We ran r2SCAN+D3(BJ) on VRh₃ (Pm3̄m, No. 221) and found that its volume is 13.3 Å³/atom. Measurements on VRh3 (Pm-3m) find a volume of 13.66 Å³/atom (diffraction).
When PrTiGe (P4/nmm, No. 129) is calculated with SevenNet-l3i5 (machine-learned potential), the volume is 23.0 Å³/atom. As measured, PrTiGe (P4/nmm) has a volume of 22.24 Å³/atom (diffraction).
When TiTaB3 (Cmcm) is calculated with PBEsol, the volume is 9.5 Å³/atom.
We ran PBEsol on ScAuZn (P6̄2m, No. 189) and found that its volume is 17.5 Å³/atom.
We ran PET-MAD-S 1.6 (machine-learned potential) on V3SiC (Cmcm) and found that its volume is 11.5 Å³/atom.
We ran PBEsol on CdNbVO₆ (Amm2, No. 38) and found that its volume is 18.5 Å³/atom.
When BaPdSb2 (Cmcm) is calculated with MACE-MPA-0 (machine-learned potential), the volume is 29.0 Å³/atom.
When Sr5Sn2 (C2/c) is calculated with r2SCAN, the volume is 42.4 Å³/atom.
When Cs₂RbScF₆ (Fm3̄m, No. 225) is calculated with PBEsol, the volume is 20.2 Å³/atom.
When Li₂MgSnSe₄ (Pc, No. 7) is calculated with SevenNet-0 (machine-learned potential), the volume is 26.5 Å³/atom.
When Hf₂ZrTiSe₈ (P2/m, No. 10) is calculated with rVV10, the volume is 25.1 Å³/atom.
We ran rev-vdW-DF2 on AgC4N3 (Ima2) and found that its volume is 15.3 Å³/atom.
When InGaF₆ (R3̄, No. 148) is calculated with r2SCAN+D3(BJ)-ATM, the volume is 12.7 Å³/atom.
When CsPbSb (Cmc2₁, No. 36) is calculated with HSE06, the volume is 43.7 Å³/atom.
We ran PBEsol on Ca₂Co₂GeN (Immm, No. 71) and found that its volume is 16.6 Å³/atom.
When InAl₄AsSb₄ (R3m, No. 160) is calculated with r2SCAN, the volume is 29.2 Å³/atom.
We ran r2SCAN on BaSrHfS₄ (Cmmm, No. 65) and found that its volume is 26.7 Å³/atom.
When Zr₆RuInSi (P6̄, No. 174) is calculated with r2SCAN, the volume is 20.9 Å³/atom.
When NbMoS₂Se₂ (Cm, No. 8) is calculated with r2SCAN+D3(BJ)-ATM, the volume is 19.9 Å³/atom.
When MgAcReO₆ (P312, No. 149) is calculated with SevenNet-0 (machine-learned potential), the volume is 14.6 Å³/atom.
When Zr₃AlN (Cmcm, No. 63) is calculated with r2SCAN, the volume is 17.5 Å³/atom.
We ran LDA on Ca2HgO3 (Immm) and found that its volume is 13.2 Å³/atom.
When Sc₂IrAgAl₄ (Pm, No. 6) is calculated with PBEsol, the volume is 17.3 Å³/atom.
When Ti₂CoNiPt₄Al₄ (Cm, No. 8) is calculated with r2SCAN, the volume is 14.1 Å³/atom.
We ran r2SCAN on MgSc5Se6 (C2/m) and found that its volume is 20.4 Å³/atom.
We ran r2SCAN on HfSc5Ru4Ni2 (I4/mmm) and found that its volume is 16.1 Å³/atom.
When Ca₂Zn₃Al (P6₃/mmc, No. 194) is calculated with PET-OMat-S (machine-learned potential), the volume is 20.4 Å³/atom.
When CuAlSSe (Ama2) is calculated with HSE06, the volume is 20.3 Å³/atom.
When Na2HgSnSe4 (I-42m) is calculated with HSE06, the volume is 25.9 Å³/atom.
We ran PET-OMat-S (machine-learned potential) on Pt₂Pd₈MgInGe₂ (I4/mmm, No. 139) and found that its volume is 16.4 Å³/atom.
When GdNiPd₃In (R3m, No. 160) is calculated with r2SCAN, the volume is 17.2 Å³/atom.
When PbCd₂Se₃ (C2/c, No. 15) is calculated with r2SCAN, the volume is 25.1 Å³/atom.